Computed values

| Formula | Space group | Case | Theory | Remark | Result | expt. |
|---|---|---|---|---|---|---|
| CaLaMn4Ge4 | P4/mmm | - | PET-OMat-S (machine-learned potential) | - | shear modulus (Hill average) 50.54 GPa; Young's modulus (Hill average) 127.5 GPa; elastic constant C11 137.7 GPa; elastic constant C12 63.10 GPa; elastic constant C13 67.27 GPa; elastic constant C33 129.8 GPa | - |
| GdSc$_{2}$ZnN | P4/mmm | at 2.5 GPa | HSE06 | - | volume 18.4 Å³/atom | - |
| Zr$_{3}$Zn$_{4}$Si$_{2}$ | P$\bar{6}$2m | - | HSE06 | without LO-TO splitting | highest zone-center phonon 331 cm-1 | - |
| LiScSeTe | R3m | - | PBEsol | - | hole mass (harmonic mean over directions) 1.043 m_e | - |
| V$_{2}$AuAl | I4/mmm | - | PET-MAD-S 1.6 (machine-learned potential) | - | lowest optical phonon at the zone centre (negative if imaginary) 156.8 cm⁻¹ | - |
| Cs$_{2}$PdH$_{6}$ | Fm$\bar{3}$m | on the lattice of Rb2PdH6 | PET-MAD-S 1.6 (machine-learned potential) | - | longitudinal speed of sound in a polycrystal 2.766 km/s; transverse speed of sound in a polycrystal 0.779 km/s; elastic Debye temperature 102.9 K | - |
| spinel CdIn$_{2}$O$_{4}$ | - | at 12 GPa | r²SCAN | - | volume 13.1 Å³/atom | CdIn2O4 (Fd-3m) at ambient pressure: volume = 13.75 Å³/atom (diffraction) |
| ScGaN$_{2}$ | P3m1 | at 6 GPa | GW (G0W0 from PBE) | - | computed band gap 3.27 eV | - |
| Mg$_{3}$BN$_{3}$ | P4/mmm | +1.5% uniaxial strain along [001], other dimensions held | evGW0@r²SCAN | - | computed smallest direct gap 2.340 eV | - |
| CO$_{2}$ | P4$_{2}$/mnm | at 2 GPa | B3LYP | - | computed smallest direct gap 9.480 eV | - |
| fluorite-type SiO$_{2}$ | - | - | HSE06+BSE | - | refractive index at 589 nm with excitons 1.997 | SiO2 (amorphous, fused quartz): refractive index = 1.46 (visible) |
| C$_{5}$FeO$_{5}$ | C2/c | at 2 GPa | rVV10 | - | volume 13.5 Å³/atom | C5FeO5 (C2/c) at ambient pressure: volume = 16.01 Å³/atom (diffraction) |
| MnNi6In | P4/mmm | - | r²SCAN | - | formation energy -0.12 eV/atom | - |
| AgMnSnSe$_{4}$ | Imma | - | PBEsol | - | density of states within about 0.4 eV of the Fermi level 0.382 states/eV per atom; spin polarisation near the Fermi level -13.13 %; shear modulus (Hill average) 20.84 GPa; Young's modulus (Hill average) 55.95 GPa; largest spin moment on one atom 2.799 μB; Poisson's ratio (Hill average) 0.342 | - |
| Sr$_{3}$MgO | Pm$\bar{3}$m | - | PET-OMat-S (machine-learned potential) | - | lowest optical phonon at the zone centre (negative if imaginary) 84.83 cm⁻¹ | - |
| V$_{4}$TiC$_{5}$ | R$\bar{3}$m | at 6 GPa | PET-MAD-S 1.6 (machine-learned potential) | - | volume 8.9 Å³/atom | - |